Calculated properties

Compound; Space group; expt.; Method; Formation enthalpy [eV per atom]
rhombohedral LiLa₂Pt₃; R3̄m; -; GGA-PBE; -0.92
tetragonal Ag₂FeSnS₄; I4̄2m; formation enthalpy -322.1 kJ/mol (298 K, solid-state EMF); GGA-PBE; -0.26